compound  space group  system  method  remark  result  lab value
Rb2NaBeF6  Fm-3m  -  PBEsol  -  ΔEf -2.56 eV/atom  -
MnBaO₂  Cmcm, No. 63  cell parameters taken from BaCuO₂  r2SCAN  -  wavenumber of the lowest-lying optical phonon at the Brillouin zone centre (negative if imaginary) 66.51 cm^-1  -
SnCa₂I₆  C2/m, No. 12  -  r2SCAN+rVV10  -  wavenumber of the lowest-lying optical phonon at the Brillouin zone centre (negative if imaginary) 26.14 cm^-1  -
Co₉TiTa₂  P3̄m1, No. 164  -  PBEsol  -  DOS near EF (about ±0.4 eV) 1.188 states/eV per atom; isotropic shear modulus μ (Hill approximation) 142.7 GPa; Young's modulus (Voigt–Reuss–Hill average) 362.5 GPa; highest zone-center phonon frequency of the computed cell 298.6 cm^-1; ΔE_mix vs. Pm3̄m TiCo₃ and Pm3̄m TaCo₃ -2.330 meV per atom; polycrystalline Poisson's ratio ν (Hill average) 0.271  -
AlAsO₄  Cmmm, No. 65  -  LDA  doubtful: it includes the strain energy of another functional's geometry  energy difference ΔE with respect to the I4̄ phase -131.5 meV per atom  -
NaKCs₂OI₂  Immm, No. 71  (001) biaxial strain, ε = -2.4%  PET-OMat-S (machine-learned potential)  -  cell volume per atom 38.1 Å³/atom  -
Mo₃TiCN₃  Pm3̄m, No. 221  -  HSE06  without LO-TO splitting  highest phonon wavenumber at q = 0 (without LO–TO splitting) 536 cm^-1  -
Ba2GaTaO6  Fm-3m  -  AK13  -  mean clamped-ion dielectric constant 4.380; polarization-averaged long-wavelength refractive index 2.093; refractive index difference ne − no 0.000  -
Zr2PdSb3  P-4m2  +1.5% biaxial strain in the (001) plane  LDA+SOC  -  DOS near EF (about ±0.2 eV) 0.546 states/eV per atom  -
RuPSe  P2₁/c, No. 14  -  PBEsol  -  theoretical band gap 0.31 eV  -
Cd₂MgBeTe₄  P4̄2m, No. 111  -  HSE12s  doubtful: it includes the strain energy of another functional's geometry  ΔE_mix vs. P4̄3m BeCd₃Te₄ and P4̄3m BeMg₃Te₄ -0.527 meV per atom  -
Ni₂RuFeY₄  I4/mmm, No. 139  (110) biaxial strain, ε = -1.5%  PBEsol  -  cell volume per atom 18.1 Å³/atom  -
GeSi₃  P6̄m2, No. 187  -  HSE06  without LO-TO splitting  highest phonon wavenumber at q = 0 (without LO–TO splitting) 509 cm^-1  Si0.75Ge0.25 (diamond-type random alloy, Fd-3m): highest zone-centre phonon = 502 cm⁻¹ (film, 300 K, Raman scattering)
In₂Ca₂S₅  P3̄m1, No. 164  (0001) biaxial strain, ε = +1.6%  vdW-DF2  -  E(ε) − E(0) 3.436 meV per atom; average in-plane stress (tensile positive) 1.281 GPa  -
Si₄GeSn₃  Pmm2, No. 25  under an applied pressure of 2 GPa  rev-vdW-DF2  -  cell volume per atom 25.2 Å³/atom  -
WNbTaSi₆  Fmm2, No. 42  -  PBEsol  -  wavenumber of the lowest-lying optical phonon at the Brillouin zone centre (negative if imaginary) 119.4 cm^-1; dimensionless electron–phonon coupling λel-ph 0.230; electronic MFP λe (T = 300 K) 13.78 nm  -
Li3TeH  Pm-3m  -  r2SCAN  -  volumetric mass density 3.356 g/cm3; average nearest-neighbor distance 2.272 Å; lattice parameter along the a axis 4.197 Å; mean Li-site bond distance (CN = 2) 2.099 Å  a = 4.222 Å (cubic antiperovskite, 300 K, powder XRD)
AlAuHf  F4̄3m, No. 216  -  OFR2  -  theoretical direct gap Eg,dir 0.865 eV  -
Y2LuAlO6  R-3  -  PBEsol  -  ε(0) 18.3  -
ZnWTi₂  Fm3̄m, No. 225  -  HSE06  doubtful: it includes the strain energy of another functional's geometry  ΔEf -0.03 eV/atom  -
Cu₇Ir  Fm3̄m, No. 225  -  HSE03+SOC  -  theoretical band gap 0.00 eV  -
MoWHfTa  P4mm, No. 99  -  PET-OMat-S (machine-learned potential)  -  wavenumber of the lowest-lying optical phonon at the Brillouin zone centre (negative if imaginary) 93.50 cm^-1  -
Pt₄Ti₄GeSi₃  I4̄2m, No. 121  -  PBEsol  -  Debye temperature from elastic wave velocities 360.5 K  -
IrCdRbH₆  F4̄3m, No. 216  -  BLYP+D3(BJ)+SOC  -  ΔEf -0.05 eV/atom  -